Computed values

C6H4S4 in P2_1/c | PET-MAD-S 1.6+D3(BJ) (machine-learned potential) | min. optical phonon freq. at Γ (imag. as negative) -25.18 cm⁻¹
Cs3KRb2Se6 in Imm2 | SevenNet-l3i5 (machine-learned potential) | GH 2.67 GPa | modulus of elasticity (Hill average) 7.24 GPa | Poisson's ratio (Voigt–Reuss–Hill average) 0.355 | vL (polycrystal) 1.904 km s⁻¹ | polycrystalline shear wave velocity 0.903 km s⁻¹ | θD from elastic constants 84.60 K
C4H12P10S8 in P-1, at 1 GPa | PET-MAD-S 1.6+D3(BJ) (machine-learned potential) (remark: doubtful: it relaxed to a cell whose proportions differ from the given one's by over 8%; without LO-TO splitting) | ω_max(Γ) 2675 cm⁻¹
MnGeS3 in Cmcm | DFT (PBEsol) | magnetic moment 0.63 μB/atom
H4GeNBr3 in R3, on the lattice of H4GeNCl3 | r²SCAN+D3(BJ) (remark: doubtful: two programs disagree under rev-vdW-DF2) | calculated Eg^dir 1.337 eV
W2CrSe4Te2 in P3m1, +0.75% biaxial strain in the (0001) plane | rev-vdW-DF2 | V/N 22.5 Å³/atom
Rb2HCl in P4/mmm | DFT (r2SCAN) | calculated Eg^dir 3.960 eV
MgCo4Ga3 in P4/mmm | LDA (VWN) | near-Fermi-level density of states (DOS, window half-width ≈ 0.2 eV) 0.328 states/eV per atom
Zr3SiP in Cmcm | hybrid DFT (HSE06) | θD from elastic constants 383.4 K
Ga6AlN2As5 in Cm, -2.4% uniaxial strain along [010] | DFT (r2SCAN) | V/N 18.7 Å³/atom
As2O2Se in I4/mmm | hybrid DFT (HSE06) (remark: doubtful: it includes the strain energy of another functional's geometry) | enthalpy of formation -0.36 eV atom⁻¹
Hf3Co4Ge4 in Immm | DFT (PBEsol) | near-Fermi-level density of states (DOS, window half-width ≈ 0.4 eV) 0.683 states/eV per atom
Pd2Pb in P6_3/mmc, +2% biaxial strain in the (0001) plane, other dimensions held | EAM (force field) | strain energy per atom 10.44 meV per atom | average in-plane stress (tensile positive) 4.016 GPa
NiPdSi in P4/nmm | hybrid DFT (HSE06) | calculated band-gap energy 0.00 eV
MgSbTe2Br in C2/m | DFT (r2SCAN) | mass density 4.966 g cm⁻³ | mean distance to the closest neighbouring atom 2.817 Å | cell parameter a 14.34 Å | lattice constant b 4.154 Å | c 10.82 Å | β angle of the conventional unit cell 93.52 °
Co2NiAg3 in P3m1, -1% biaxial strain in the (0001) plane | DFT (r2SCAN) | magnetic moment 0.75 μB/atom
Ni2AgAl3 in P3m1 | DFT (r2SCAN) | bulk elastic modulus 129 GPa
Cu2ZnSnS4 in I-4 | PET-OMat-S (machine-learned potential) | enthalpy of formation -0.47 eV atom⁻¹ [expt.: formation enthalpy = -467.6 kJ/mol]
C20H12As4S4 in C2/c | vdW-DF2 | V/N 14.7 Å³/atom
CrHfF6 in I4/mmm, spins alternating (101) planes | HSEsol | maximum site-projected spin moment 3.757 Bohr magnetons
AlVO4 in I4_1/amd | PET-MAD-S 1.6+D3(BJ) (machine-learned potential) | min. optical phonon freq. at Γ (imag. as negative) 156.7 cm⁻¹
Rh2CoAl3 in Cmmm | SevenNet-0 (machine-learned potential) | bulk elastic modulus 173 GPa
Zr2Ag2Ga3Sn in Fmmm | DFT (r2SCAN) | mass density 8.175 g cm⁻³ | mean distance to the closest neighbouring atom 2.927 Å | cell parameter a 8.073 Å | lattice constant b 8.479 Å | c 8.617 Å | mean distance between the gallium site and the 12 closest atoms 2.967 Å
Sr4Ag3Sn in Pmm2 | DFT (PBEsol) | near-Fermi-level density of states (DOS, window half-width ≈ 0.2 eV) 0.687 states/eV per atom
WCo3Al2 in P4/mmm | RPA@r²SCAN | enthalpy of formation -0.28 eV atom⁻¹
WMoCo in P3m1 | rSCAN | near-Fermi-level density of states (DOS, window half-width ≈ 0.2 eV) 0.710 states/eV per atom | average vF 4.855 10⁵ m/s | spin polarization around the Fermi energy 2.23 % | maximum site-projected spin moment 1.655 Bohr magnetons
C12H4F4Cl2Se2 in P-1 | GAM (remark: doubtful: it includes the strain energy of another functional's geometry) | enthalpy of formation -0.34 eV atom⁻¹
Ca3Mg2Au2P4 in P-3m1, +3.6% shear strain between [0001] and [1-100] | DFT (PBEsol) | strain energy per atom 3.167 meV per atom | tangential stress 1.362 GPa
zircon-type ScVO4 | hybrid DFT (HSE06) | calculated band-gap energy 4.23 eV [expt.: optical gap = 3.49 eV (77 K, lowest band of the luminescence excitation spectrum)]
CaPbTl2Se2Br2 in R3m | r²SCAN+rVV10 | calculated Eg^dir 1.658 eV
InGa5P3Sb3 in P3m1 | DFT (PBEsol) | V/N 25.1 Å³/atom
ordered Sn0.5Ge0.5Se in Pm, +1.5% uniaxial strain along [010] | r²SCAN+rVV10 | cell parameter a 8.979 Å | lattice constant b 4.029 Å | c 11.32 Å | mass density 5.667 g cm⁻³ | mean distance to the closest neighbouring atom 2.630 Å | minimum first-shell coordination distance d_min of Se 2.536 Å